DFT results

1. RuRhTe4 [P21/c], neutral Te vacancy (next to 2 Rh, 1 Ru and 1 Te), 24-atom cell: HSEsol near-Fermi-level density of states (DOS, window half-width ≈ 0.4 eV) 0.304 states/eV per atom
2. Na2CdTiO4 [I-4]: DFT-HSE06 E_form -2.14 eV/atom
3. YLuO3 [R-3], Sr substituting for Y, 1 in 6: DFT-PBEsol total spin moment per cell 1 μB, largest local spin magnetic moment μ_spin 0.137 μB
4. Zn4NiP7 [P1], close dopant pair: DFT-r2SCAN (remark: doubtful: the reference from which the result counts may be unsound) E(pair) − E(isolated defects) -1.539 eV
5. BaMo2WSe3 [P21/m]: DFT-r2SCAN calculated energy gap 0.00 eV
6. Y6AsN2S2 [C2/m], Ti substituting for Y (site 1 of 2), 1 in 24: PET-OMAD-S (machine-learned potential) energy of substitution 1.36 eV
7. Cd2Ga8Sb8TeS [Pm]: DFT-r2SCAN electron effective mass 0.03 m_e
8. FePt3Ga [C2/c]: TM near-Fermi-level density of states (DOS, window half-width ≈ 0.2 eV) 0.463 states/eV per atom, spin polarization ratio near the Fermi energy -23.30 %, largest local spin magnetic moment μ_spin 3.133 μB
9. Y3LuN2Bi2 [Imma]: MACE-MPA-0 (machine-learned potential) volume 23.0 Å3/atom
10. Hg2Zn3Se4Te [R3m], (010) surface, 8.4 Å film: r2SCAN+D4 ionisation energy 5.66 eV
11. Ti2Al [Pnma], (010) slab, thickness t = 9.0 Å: HSEsol vacuum work function 4.50 eV
12. Ti4Nb2Mo, (001)-oriented film, approximately 12 Å in thickness, {11-20}-oriented in the parent hexagonal frame, vanadium in place of the outermost niobium: DFT-PBEsol near-Fermi-level density of states (DOS, window half-width ≈ 0.2 eV) 1.530 states/eV per atom
13. chromium monosilicide [P4/nmm], (101) slab, thickness t = 10.3 Å: DFT-r2SCAN near-Fermi-level density of states (DOS, window half-width ≈ 0.2 eV) 0.386 states/eV per atom
14. MnIr4Ga3 [I4/mmm], cobalt incorporated on the manganese sublattice, substitution level 1/4: AM05 near-Fermi-level density of states (DOS, window half-width ≈ 0.4 eV) 0.417 states/eV per atom, spin polarization ratio near the Fermi energy 9.64 %, total spin moment per cell 15.92 μB, largest local spin magnetic moment μ_spin 3.568 μB
15. FGT [P63/mmc]: HSE06+D3(BJ) net magnetic moment μ 1.33 μ_B/atom; vs measured: saturation moment per atom 0.7391 μB (2 K, vibrating-sample magnetometry)
16. SnGeS2Se2 [Cm], freestanding sheet, 1 layer thick: HSE06+BSE binding energy of the lowest zero-momentum exciton 0.628 eV
17. Sc4OsCl4 [C2/c]: DFT-PBEsol E_form -1.54 eV/atom
18. La5Se4S [I4/mmm]: DFT-r2SCAN E_form -2.29 eV/atom
19. Ti3FeRh2 [P4/mmm], (101) slab, thickness t = 11.2 Å: DFT-HSE06 (remark: doubtful: it includes the strain energy of another functional's geometry) surface energy 2.59 J/m²
20. Sn3Se4 [C2/m]: vdW-DF2 (remark: doubtful: it includes the strain energy of another functional's geometry) E_form -0.28 eV/atom
21. Cd3Zn5S2Te6 [Cm], neutral S vacancy (next to 1 Cd and 3 Zn), 32-atom cell: evGW@r2SCAN calculated largest spacing between adjacent energy levels near the Fermi level 1.775 eV, calculated HOMO-LUMO gap 1.775 eV
22. IrRh2 [I41/amd], (001) surface, 22.8 Å film: DFT-PBEsol vacuum work function 5.44 eV
23. FeSi2 [P4/mmm], (110) surface, 9.5 Å film: optB86b-vdW (remark: doubtful: it includes the strain energy of another functional's geometry) surface energy 1.98 J/m²
24. La2PdGa [P4/mmm], (110) slab, thickness t = 5.1 Å: TASK vacuum work function 1.95 eV
25. Li2IrSi3 [P63/mmc], (10-10) surface, 12.9 Å film: DFT-HSE06 (remark: doubtful: it includes the strain energy of another functional's geometry) surface energy 0.99 J/m²
26. NaICl2 [P63/mmc], selenium incorporated on the iodine sublattice, substitution level 1/8: SCAN (remark: doubtful: it includes the strain energy of another functional's geometry) energy of substitution 1.38 eV
27. LuIrAl [P-62m]: rev-vdW-DF2 near-Fermi-level density of states (DOS, window half-width ≈ 0.4 eV) 0.607 states/eV per atom
28. ZrPd2Si2 [Cmc21], (010) slab, thickness t = 11.2 Å: DFT-PBEsol surface energy 2.06 J/m²
29. Ni4Cu3In3 [P-3m1]: r2SCAN-L near-Fermi-level density of states (DOS, window half-width ≈ 0.4 eV) 0.580 states/eV per atom
30. ReOCl4 [I4]: rVV10 largest local spin magnetic moment μ_spin 0.376 μB
31. Sc2O2ClBr, Te substituting for Br in a sheet, 1 in 4: MS-PBEl (remark: doubtful) CBM depth below vacuum 5.88 eV
32. Ga3Al2P4Sb [Cm]: DFT-PBEsol (remark: without LO-TO splitting) highest-frequency Γ mode without LO–TO splitting 435 cm^-1